Computed values

Ta2NaKO6 (Amm2) (+3% isotropic strain within the (100) plane) was studied in DFT-PBEsol, where its maximum first-shell bond length around potassium equals 3.030 Å and its (100) out-of-plane strain equals -1.474 %.
Within DFT-r2SCAN, Al5In2P5N2 (R3m) is found to have a calculated energy band gap of 0.0 eV.
Within DFT-HSE06, In4CdP4S (R3m) (-1% isotropic strain within the (0001) plane) is found to have a (0001) out-of-plane strain of 0.602 %.
NaAg2AlF6 (Fm-3m) (at 1.5 GPa) was studied in DFT-PBEsol, where its hole conductivity effective mass (directional harmonic mean) equals 3.301 m0.
AlPtCoTi (F-43m) (+2.4% strain along the [001] axis, no transverse cell relaxation) was studied in DFT-PBEsol, where its average distance from each atom to its closest neighbor equals 2.626 Å, its d_min(Ti–first shell) equals 2.626 Å and its maximum first-shell bond length around titanium equals 2.626 Å.
RuPdSi (P4/nmm) (on the lattice of CoPdSi) was studied in DFT-r2SCAN, where its average distance from each atom to its closest neighbor equals 2.266 Å and its ⟨d_NN⟩ (Ru site, 8-fold coordination) equals 2.425 Å.
Ti2Pb2O5 (Pmmm) was studied in MACE-MPA-0 (machine-learned potential), where its lowest zone-center optical phonon frequency (negative if imaginary) equals -105.0 cm⁻¹.
RuScRb2O6 (Fm-3m) was studied in MS0, where its ΔE_f equals -1.8 eV atom⁻¹.
Ni2CoGe (P4/mmm) was studied in DFT-r2SCAN, where its V/N equals 11 Å³ per atom.
Within r2SCAN+D3(BJ), silver(II) hexafluoroantimonate (P-1) is found to have a N(E) within ~0.4 eV of E_F of 0.210 states/eV per atom, an arithmetic mean of the Voigt and Reuss shear moduli of 9.10 GPa, a Hill-averaged Young's modulus of 23.70 GPa and a VRH Poisson's ratio of 0.302.
Ca3Ag2Sn2As4 (P-3m1) (+1% biaxial strain in the (0001) plane) was studied in rev-vdW-DF2, where its calculated energy band gap equals 0.0 eV.
Within r2SCAN-L, Pt3Co3MoTi (P-4m2) is found to have a N(E) within ~0.2 eV of E_F of 0.774 states/eV per atom, a spin polarization near the Fermi level of -34.94 % and a largest local magnetic moment (spin contribution) of 1.591 μB.
Within SevenNet-l3i5 (machine-learned potential), CrPt2Ag (P4/mmm) is found to have a V/N of 16 Å³ per atom.
Within HISS, Ti9O17 (P-1) (-1% biaxial strain in the (010) plane) is found to have a calculated energy band gap of 0.0 eV.
When unstrained Ga2S3 (monoclinic, Cc) is measured, the band gap is 3.05 eV (single crystal, 300 K, thermoreflectance). Within GLLB-SC, monoclinic gallium(III) sulfide (+2.4% isotropic strain within the (001) plane) is found to have a calculated energy band gap of 3.4 eV.
Within DFT-r2SCAN, AgHg2InSe4 (P1) is found to have a V/N of 29 Å³ per atom.